DFT results

We ran HSE06+BSE on ordered Sc0.25Ga0.25Al0.5N [P-42m] (biaxially strained by +1% in the (001) plane) and found that its 589 nm refractive index with excitonic contributions included is 2.431. We ran G0W0+BSE on MgB2GeN4 [I-42m] (under uniaxial strain of -2.4% in the [100] direction) and found that its 589 nm refractive index with excitonic contributions included is 2.291. We ran HSE06+BSE on CdGeTeO6 [P312] and found that its 589 nm refractive index with excitonic contributions included is 1.997. We ran HSE06+BSE on Ca2SrCl6 [P-62m] (cell parameters taken from Ca2SrBr6) and found that its 589 nm refractive index with excitonic contributions included is 1.920. We ran G0W0+BSE on NaAlAsH [P63mc] (+2% uniaxial strain along [11-20], other dimensions held) and found that its 589 nm refractive index with excitonic contributions included is 2.823. In experiments on TlF (Pbcm) at ambient pressure, the refractive index is 2.055 (at 589 nm). We ran HSE06+BSE on TlF [P4/nmm] (at 0.5 GPa) and found that its 589 nm refractive index with excitonic contributions included is 2.625. When cubic silver tantalate is calculated with HSE06+BSE, the 589 nm refractive index with excitonic contributions included is 2.473. We ran HSE06+BSE on ordered Mg0.25Cd0.25Zn0.5S [P-42m] (biaxially strained by +1% in the (001) plane) and found that its 589 nm refractive index with excitonic contributions included is 2.575. When spinel cadmium aluminum oxide [Fd-3m] is calculated with G0W0+BSE, the 589 nm refractive index with excitonic contributions included is 1.877. When AlBN2 [R3m] is calculated with HSE06+BSE, the 589 nm refractive index with excitonic contributions included is 2.271. We ran HSE06+BSE on strontium hafnium oxide [R-3] (under biaxial strain of +2% in the (0001) plane, other dimensions fixed) and found that its 589 nm refractive index with excitonic contributions included is 2.005. When BaGaH5 [F-43m] is calculated with HSE06+BSE, the 589 nm refractive index with excitonic contributions included is 2.457. When In2GaAlO6 [P-6m2] (at 10 GPa) is calculated with HSE06+BSE, the 589 nm refractive index with excitonic contributions included is 1.944. Experiment gives MgS (B1, Fm-3m) a refractive index of 2.271 (at 589 nm). When magnesium sulphide [P42/mnm] is calculated with HSE06+BSE, the 589 nm refractive index with excitonic contributions included is 2.220. We ran HSE06+BSE on MgZn2S3 [P3m1] (at 0.5 GPa) and found that its 589 nm refractive index with excitonic contributions included is 2.472. Experimentally, BeTe (F-43m) has a refractive index of 2.65 (at 589 nm). When beryllium telluride [P42/mnm] is calculated with HSE06+BSE, the 589 nm refractive index with excitonic contributions included is 2.897. As measured, GaAl2N3 (alloy, P63mc) has a refractive index of 2.211 (film, along c, prism coupling at 632.8 nm). When GaAl2N3 [Cmc21] is calculated with G0W0+BSE, the 589 nm refractive index with excitonic contributions included is 2.175. We ran HSE06+BSE on Ga2Al3N5 [Imm2] (at 20 GPa) and found that its 589 nm refractive index with excitonic contributions included is 2.253. We ran HSE06+BSE on CaTa2O6 [P4/mmm] and found that its 589 nm refractive index with excitonic contributions included is 2.295. When ScInAl2O6 [P-3m1] (at 8 GPa) is calculated with HSE06+BSE, the 589 nm refractive index with excitonic contributions included is 1.980. When Ra2ZrSnO6 [Fm-3m] (biaxially strained by +1% in the (001) plane) is calculated with HSE06+BSE, the 589 nm refractive index with excitonic contributions included is 2.201. Experiment gives AlP (F-43m) at ambient pressure a refractive index of 2.97 (at the band gap energy). When wurtzite aluminium phosphide [P63mc] (at 2 GPa) is calculated with HSE06+BSE, the 589 nm refractive index with excitonic contributions included is 3.105. We ran G0W0+BSE on Sr6HfO8 [Fm-3m] and found that its 589 nm refractive index with excitonic contributions included is 1.945. In the lab, BaO (Fm-3m) shows a refractive index of 1.98 (at 589.3 nm, 293 K). We ran HSE06+BSE on NiAs-type BaO [P63/mmc] and found that its 589 nm refractive index with excitonic contributions included is 2.102. When BaCa3S4 [Cmmm] is calculated with HSE06+BSE, the 589 nm refractive index with excitonic contributions included is 2.422. We ran HSE06+BSE on LuBiO3 [R3c] and found that its 589 nm refractive index with excitonic contributions included is 2.471. We ran HSE06+BSE on Pb2HgO2Cl2 [C2/m] and found that its 589 nm refractive index with excitonic contributions included is 2.442. In the lab, unstrained AgAlS2 (chalcopyrite, I-42d) shows a refractive index of 2.3. When AgAlS2 [P3m1] (-2.4% biaxial strain in the (11-20) plane) is calculated with HSE06+BSE, the 589 nm refractive index with excitonic contributions included is 2.965. Experimentally, unstrained SrO (Fm-3m) has a refractive index of 1.87 (at 589.3 nm, 293 K). We ran HSE06+BSE on rocksalt strontia (biaxially strained by +1.2% in the (110) plane) and found that its 589 nm refractive index with excitonic contributions included is 2.082. In experiments on unstrained AlN (phase not stated), the refractive index is 2.2 (single crystal, approximate, nearly constant over 400-600 nm). When AlN [Fm-3m] (-1.2% biaxial strain in the (001) plane) is calculated with HSE06+BSE, the 589 nm refractive index with excitonic contributions included is 2.349. Experimentally, unstrained Si2N2O (sinoite, Cmc21) has a refractive index of 1.855 (at 589 nm, greatest principal value). We ran HSE06+BSE on disilicon dinitride oxide [Cmc21] (biaxially strained by -3% in the (010) plane) and found that its 589 nm refractive index with excitonic contributions included is 1.904. Experimentally, CN (Pbca) has a refractive index of 1.462 (film, at 670 nm, 100 K, two-laser interferometry). We ran HSE06+BSE on CN [Pnnm] (biaxially strained by -4.5% in the (010) plane) and found that its 589 nm refractive index with excitonic contributions included is 2.292.